When MgY2NiAg (Cmmm, orthorhombic) (+4.5% biaxial strain in the (100) plane) is calculated with BLYP, the volume is 24 Å³/atom. We ran PET-OMat-S (machine-learned potential) on FeCoNi (P3m1, trigonal) (+1% biaxial strain in the (0001) plane) and found that its volume is 11 Å³/atom. We ran optB88-vdW on Ni3In3Sn2 (Pmm2) and found that its volume is 21 Å³/atom. When Mn2AlC2 (Cmmm) is calculated with GGA-PBE, the volume is 9 Å³/atom. When Na4BrCl3 (Pm-3m, cubic) is calculated with revPBE+D3(BJ), the volume is 23 Å³/atom. When InGa2AlSe6 (R3) (-0.8% biaxial strain in the (0001) plane) is calculated with GGA-PBEsol, the volume is 22 Å³/atom. We ran SevenNet-0 (machine-learned potential) on NaZnAs (P4/nmm, tetragonal) and found that its volume is 21 Å³/atom. We ran SevenNet-l3i5 (machine-learned potential) on Li2WO4 (lithium tungstate) (Fd-3m, cubic) (-1.2% biaxial strain in the (001) plane) and found that its volume is 11 Å³/atom. In experiments on unstrained Li2WO4 (C2/c), the volume is 10.36 Å³/atom (diffraction). We ran rev-vdW-DF2 on ReMoTe4 (P-6m2) and found that its volume is 25 Å³/atom. We ran rigid-ion Morse (force field) on SnSiO4 (P2, monoclinic) and found that its volume is 16 Å³/atom. We ran PET-MAD-S 1.6 (machine-learned potential) on Si5GeN8 (Pm, monoclinic) and found that its volume is 11 Å³/atom. When InGaSbAs (I212121, orthorhombic) is calculated with SevenNet-0 (machine-learned potential), the volume is 30 Å³/atom. When AgCo7O8 (R-3m, rhombohedral) (+1.5% uniaxial strain along [0001]) is calculated with CHGNet 0.3.0 (machine-learned potential) (remark: doubtful: it relaxed to a cell whose proportions differ from the given one's by over 8%), the volume is 10 Å³/atom. We ran PET-OMat-S (machine-learned potential) on Ru4PdNi3Si4 (Pm, monoclinic) (+0.5% uniaxial strain along [010]) and found that its volume is 13 Å³/atom. We ran SevenNet-0 (machine-learned potential) on Zn2SnGeO6 (R3, rhombohedral) and found that its volume is 11 Å³/atom. When NaNbO3 (sodium niobate) (Pm-3m, cubic) is calculated with r²SCAN, the volume is 12 Å³/atom. In experiments on NaNbO3 (Pm-3m), the volume is 12.24 Å³/atom (diffraction). We ran GGA-PBE on Sc5Al3N8 (Pm) (-1.6% biaxial strain in the (001) plane) and found that its volume is 10 Å³/atom. When WMo2 (Fmmm, orthorhombic) (-2% biaxial strain in the (100) plane) is calculated with GGA-PBE, the volume is 16 Å³/atom. We ran vdW-DF-cx on Mn2SbCl (P4mm) and found that its volume is 22 Å³/atom. When TiMo2TaO8 (Pmm2, orthorhombic) is calculated with r2SCAN+rVV10, the volume is 11 Å³/atom. When KRbAu2 (Fm-3m, cubic) (-1.6% biaxial strain in the (001) plane) is calculated with MACE-MPA-0 (machine-learned potential), the volume is 34 Å³/atom. When Y2CuO4 (I4/mmm, tetragonal) (at 4 GPa) is calculated with GGA-PBEsol, the volume is 12 Å³/atom. We ran PBE+U on Cs2RbNi2F7 (I4/mmm, tetragonal) and found that its volume is 17 Å³/atom. When HfZr2N3 (C2/m, monoclinic) (-1% uniaxial strain along [001]) is calculated with GGA-PBEsol, the volume is 12 Å³/atom.